DFT results

DD-RSH-CAM with spin-orbit coupling predicts that Mg2PbI6 (P-3m1) has a computed excess of the smallest direct bandgap over the fundamental bandgap at the DD-RSH-CAM level of 0.02 eV.

r²SCAN gives DySiTe3 (P-31m) (remark: 4f moments left out) a total magnetic moment per atom of 0.00 μ_B/atom.

r²SCAN gives Ti8CN4 (P-4m2) a total magnetic moment per atom of 0.00 μ_B/atom.

r²SCAN gives InIrLu (Pnma) an E_f of -0.79 eV/atom.

r²SCAN predicts that CsPb4LaF12 (Cmmm) has a density of 6.76 g/cm3, an energy above the lowest-energy combination of other phases of 36 meV/atom and a cohesive energy per atom of 4.47 eV/atom.

r2SCAN+rVV10 predicts that NiHf2 (I4/mcm) has a density of 13.14 g/cm3, an energy above the lowest-energy combination of other phases of 9 meV/atom, a cohesive energy per atom of 6.42 eV/atom and a N(E_F) of 0.66 per eV per atom.

HSE06, with the vacuum from r2SCAN+rVV10 gives a (110)-oriented In2ZnTe2O10 surface (P4_2/mnm) a HSE06 ionisation potential (IP) of 9.57 eV and an electron affinity χ of the lowest-energy surface calculated with HSE06 of 6.92 eV.

r²SCAN gives Be2CuO2F (Cmc2_1) a density of 4.33 g/cm3, an energy above the lowest-energy combination of other phases of 195 meV/atom and a cohesive energy per atom of 5.31 eV/atom.

r²SCAN gives CoLu2 (I4/mcm) a largest local moment of 1.02 μB, a net magnetization of 0.00 T, a magnitude of the spin polarisation of the Fermi-level density of states of 0.0 % and a min(E_non-FM) − E_FM of -45 meV per magnetic atom.

r2SCAN+rVV10 gives Sc2SrSe4 (Pnma) an E_f of -2.09 eV/atom.

r²SCAN gives PbPt2La2 (P4/mbm) a computed VBM–CBM gap of 0.00 eV.

PBE predicts that NbSeS (P6_3/mmc) has an E_f of -0.96 eV/atom.

a hybrid's calculation of manganese's light (HSE06 ΔSCF on r2SCAN+U's structure, scaled to measurement) gives GaZn2LiO4 (Pc) a Mn²⁺ photoluminescence (PL) energy of 2.33 eV.

VASP (PBEsol) predicts that AlN doped with magnesium (10^17.9 cm⁻³) and oxygen (10^18.5 cm⁻³) and annealed at 850 °C following growth at 900 °C in 10^0 bar of hydrogen with anion share 1 (remark: hydrogen from H2 or its compound with the anion, whichever gives it the lower chemical potential) has an acceptor ionization energy of 0.253 eV.

DD-RSH-CAM gives zinc-blende boron nitride a computed VBM–CBM gap of 6.60 eV. In the lab, it shows a band gap of 6.0 eV (cubic, uncertainty 0.5 eV, X-ray emission spectra).

learned potential, on a structure that it relaxed and DFT didn't predicts that the (151) surface of LaCuAs2 (Fmm2) has a ΔE_H* (MLFF energy and relaxation, not DFT-relaxed) of -0.19 eV, a CH3 adsorption energy E_ads by machine-learned force field (MLFF-optimised geometry, not re-optimised with DFT) of 0.38 eV and a MLIP adsorption energy of H relative to that of CH3 (MLIP-relaxed structure, no DFT relaxation) of -0.57 eV.